Calculated properties

r2SCAN+D3(BJ) predicts that Al1 Li1 O4 Zn2 [I-42m, No. 121] has an average volume per atom of 11 A^3/atom.

PET-MAD-S 1.6 (machine-learned potential) gives beta-Mg2Si (-1% biaxial strain in the (001) plane) an average volume per atom of 21 A^3/atom. In experiments on unstrained Mg2Si (Fm-3m), the volume is 21.34 Å³/atom (diffraction).

PBEsol gives Ag1 Au3 La2 [Pmm2, No. 25] an average volume per atom of 23 A^3/atom.

GFN1-xTB (tight binding) gives ordered Sn0.5Ge0.25Si0.25 [P-4m2, No. 115] (-1% biaxial strain in the (001) plane) an average volume per atom of 28 A^3/atom.

PBEsol+D3(BJ) predicts that Ca1 H1 Sb1 Zn1 [R-3m, No. 166] has an average volume per atom of 20 A^3/atom.

r2SCAN gives Cu1 Ni1 Si1 Sr1 [R3m, No. 160] an average volume per atom of 19 A^3/atom.

PET-OMat-S+D3(BJ) (machine-learned potential) predicts that full-Heusler Ba2AuSb has an average volume per atom of 34 A^3/atom.

BEEF-vdW predicts that Hf3 Mo1 N6 W2 [R32, No. 155] has an average volume per atom of 13 A^3/atom.

PET-OMat-S (machine-learned potential) gives Mg2Zn5Se7 [R3m] an average volume per atom of 25 A^3/atom.

PBEsol gives Ti4C [Pm-3m] an average volume per atom of 15 A^3/atom.

HSE06+D3(BJ) predicts that InAlSe3 [C2/m] (at 1.5 GPa) has an average volume per atom of 24 A^3/atom.

PBEsol predicts that Co1 Ir1 Nb1 [P63/mmc, No. 194] (+1.2% uniaxial strain along [11-20]) has an average volume per atom of 14 A^3/atom.